Computed values

Within r2SCAN+rVV10, In5GaSe6 (space group Cm) is found to have a calculated smallest direct gap of 0.876 eV.
InBiS<sub>3</sub> (space group R3m) was studied in HSE06+D3, where its calculated smallest direct gap equals 1.898 eV and its hole mass (harmonic mean over directions) equals 0.840 m_e. In experiments on InBiS3 (Pnma), the band gap is 1.3 eV (film, 500 nm, optical absorption).